Computed values

CoFeGeV (P4mm); WC; net moment 0.46 μB/atom; vs lab value: CoFeGeV (alloy, Im-3m): saturation moment per atom = 0.4481 μB (100 K, magnetization isotherm to 3 T)
MnSe4Si (C2/m), (100) in-plane biaxial strain of +0.5%; HSE; density of states within about 0.2 eV of the Fermi level 0.106 states/eV per atom; spin polarisation near the Fermi level 65.56 %; largest spin moment on one atom 3.735 μB
LuO3Sc (R3m); LAK; energy of formation -3.83 eV/atom
Fe4GaGeNi2 (P-4m2); r2SCAN-L; density of states within about 0.2 eV of the Fermi level 0.458 states/eV per atom; spin polarisation near the Fermi level -10.34 %; largest spin moment on one atom 2.714 μB
LaMnNP (P4/nmm), spin polarisation off; TM; density of states within about 0.4 eV of the Fermi level 0.612 states/eV per atom
S7Sb2 (P-1), -3% biaxial strain in (001), no Poisson relaxation; rev-vdW-DF2; energy relative to the unstrained cell 7.839 meV/atom; mean in-plane stress, positive in tension -1.639 GPa
CoPdRh6 (P4/mmm); PET-OMat-S (machine-learned potential); volume 13.9 Å³/atom
MnAgIn2Te4 (I-42m); GGA-PBEsol; lattice constant a 6.486 Å; lattice constant c 12.53 Å; density 5.689 g/cm³; mean distance to the nearest neighbour 2.706 Å; shortest distance from In to its first shell of neighbours 2.869 Å; longest distance from In to its first shell of neighbours 2.869 Å
La2RhPt3Si4 (P-4m2); PET-OMAD-S (machine-learned potential); elastic constant C44 70.78 GPa; Poisson's ratio (Hill average) 0.343; longitudinal speed of sound in a polycrystal 4.581 km/s; transverse speed of sound in a polycrystal 2.239 km/s; elastic Debye temperature 287.4 K
Cr5Ta (Cmmm); SevenNet-l3i5 (machine-learned potential); shear modulus (Hill average) 44.25 GPa; Young's modulus (Hill average) 123.5 GPa; Poisson's ratio (Hill average) 0.396; longitudinal speed of sound in a polycrystal 5.193 km/s; transverse speed of sound in a polycrystal 2.158 km/s; elastic Debye temperature 310.4 K
TiPt2Al (P4/mmm), -1% biaxial strain in the (001) plane; PET-MAD-S 1.6 (machine-learned potential); volume 14.7 Å³/atom
B-Ta2O5 (C2/c); evGW@r2SCAN; computed smallest direct gap 5.522 eV; vs lab value: Ta2O5 (Amm2): band gap = 4.0 eV (powder, diffuse reflectance)
AsCuN2 (I-42d); vdW-DF2; shear modulus (Hill average) 55.13 GPa; Young's modulus (Hill average) 142.0 GPa; elastic constant C11 161.7 GPa; elastic constant C12 90.68 GPa; elastic constant C13 86.13 GPa; elastic constant C33 156.4 GPa
Sb6Se3Te (Pm), (100) in-plane biaxial strain of +1.2%; SOGGA; volume 27.7 Å³/atom
LiNb13O33 (C2/m); PET-OMat-S+D3(BJ) (machine-learned potential); volume 14.5 Å³/atom
ClCr2ISe2 (Pmm2); r2SCAN+rVV10; energy of formation -0.99 eV/atom
O3Sn2Zn (P21/m); rev-vdW-DF2; mean electron mass 1.26 m_e
B4Mn3 (Immm), at p = 4 GPa; v2-sregTM; density of states within about 0.2 eV of the Fermi level 0.435 states/eV per atom; spin polarisation near the Fermi level 7.65 %; largest spin moment on one atom 2.124 μB; vs lab value: B4Mn3 (orthorhombic, Immm) at ambient pressure: ordered moment = 0.44 μB (for Mn, 4.2 K, Mn II site)
FeV6W (Amm2); GGA-PBEsol; lowest optical phonon at the zone centre (negative if imaginary) 164.3 cm⁻¹
Ti7Mn2 (C2/m), -1.6% biaxial strain in the (001) plane; SevenNet-l3i5 (machine-learned potential); volume 15.0 Å³/atom
CdSe2Te2Zn3 (Pmm2); optB88-vdW; volume 28.6 Å³/atom
Sc3Se2Te2 (C2/m); GGA-PBEsol; volume 24.2 Å³/atom
CdMgSSe2Zn (P1), P1 atomic arrangement with 50% mixed pairs; HSE; energy of formation -1.02 eV/atom
S8TaW3 (P-6m2); GFN1-xTB (tight binding) (remark: without LO-TO splitting); top optical phonon 448 cm-1